r²SCANh gives Mg2Sn2(TeO4)(SO4)5 [P1] a net magnetic moment μ of 0.00 μB per atom.
r²SCAN+D4 gives 2H-TaSe2 [P63/mmc] a bulk modulus B of 42 GPa. In experiments on TaSe2 (phase not stated), the bulk modulus is 44 GPa.
optB86b-vdW predicts that orthorhombic lutetium tritelluride [Cmcm, orthorhombic] has a net magnetic moment μ of 0.00 μB per atom.
r²SCAN+rVV10 gives monoclinic Na3BN2 [P21/c, monoclinic] a net magnetic moment μ of 0.00 μB per atom.
PET-MAD, on structures that it relaxed and DFT didn't gives the (110) monoclinic Mo6Fe3NiN2 surface [P21, monoclinic] (remark: on the FeNi side of (110), next to Fe and Mo) a dissociative adsorption energy of NH3 with fragments on neighboring sites, relaxed and evaluated with a machine-learned potential of -1.88 eV.
r²SCAN+rVV10 gives a neutral S-site vacancy (V_S) in cubic CuIn5S8 [F-43m, cubic] a vacancy-induced change in total magnetic moment of 0.00 μ_B.
r²SCAN+rVV10 predicts that rhombohedral ZnScGaO4 [R3m, rhombohedral] has a ΔH_f of -2.63 eV/atom.
HSE06+D3 predicts that rhombohedral BiScTe3 [R3m, rhombohedral] has a cell volume per atom of 29.9 Å3/atom.
DFT-r2SCAN gives CeMoO4 [C2/c] a ΔH_f of -2.86 eV/atom.
the study of adsorption in HSE06 (starting from r²SCAN's structures) gives the (201) orthorhombic Sr3CaO4 surface [Cmmm, orthorhombic] an adsorption energy E_ads of F at the HSE06 level of 0.78 eV.
DFT-r2SCAN predicts that cubic lanthanum stannate [Fd-3m, cubic] has a ΔH_f of -2.81 eV/atom. Measurements on it find a formation enthalpy of -3091 kJ/mol (drop solution calorimetry with the oxides' enthalpies).
r²SCANh predicts that monoclinic BiScSe3 [P21/m, monoclinic] has a cell volume per atom of 28.0 Å3/atom.
DFT-r2SCAN predicts that hexagonal LuRh3B2 [P6/mmm, hexagonal] has a surface energy γ of the lowest-energy face in its most stable termination of 1.92 J/m2.
r²SCAN+rVV10 predicts that monoclinic Cd2InBi5 [Cm, monoclinic] has an elongation of the Wulff shape of 1.1, an ECS flatness of 1.04, a Wulff area fraction of the main facet family of 27 %, an area-averaged γ of the equilibrium crystal shape (ECS) of 0.433 J/m2, a formation energy ΔE_f for a 5 nm crystallite of 0.197 eV/atom and a Wulff crystal sphericity of 0.94.
DFT-r2SCAN gives C at an interstitial site (C_i) in hexagonal Rh7B3 [P63mc, hexagonal] a binding energy of a single interstitial C atom of -1.45 eV, a change in cell volume induced by one extra carbon atom of 10.5 Å3 and a Δμ_tot of the cell upon incorporation of a single C atom of 0.00 μ_B.
DFT-r2SCAN gives the (113) orthorhombic MnFeGa surface [Pnma, orthorhombic] a vacuum work function of 4.32 eV.